Calculated properties

When the (010) surface of InAlGa2P4 in Cm (9.9 Å film) is calculated with HSE06@PBE, the ionization energy is 5.88 eV. When the rhombohedral Cd$_5$S$_4$Se(11$\bar{2}$0) surface in R3m (8.3 Å slab) is calculated with r²SCAN, the ionization energy is 6.20 eV. We ran PBE on a (110) slab of zircon (ZrSiO$_4$) (9.4 Å slab) and found that its ionization energy is 7.80 eV. We ran HSE03 on a 2D sheet of W$_2$MoS$_4$Se$_2$ and found that its ionization energy is 5.86 eV. We ran SCAN on a 2D sheet of Al$_2$SeS and found that its ionization energy is 6.28 eV. We ran HSE06 on a 2D sheet of rhombohedral GeSb$_2$Te$_4$ in R3m (1-layer) (remark: doubtful) and found that its ionization energy is 4.69 eV. When the orthorhombic ScAlN$_2$(010) surface in Pmmn (4.4 Å slab) is calculated with LDA, the ionization energy is 4.19 eV. As measured, MoS2 (2H monolayer, P63/mmc) has an ionisation energy of 6.02 eV (monolayer, UPS). When a sheet of 3R-MoS2 in R3m (3 layers) is calculated with RPBE (remark: doubtful), the ionization energy is 5.11 eV.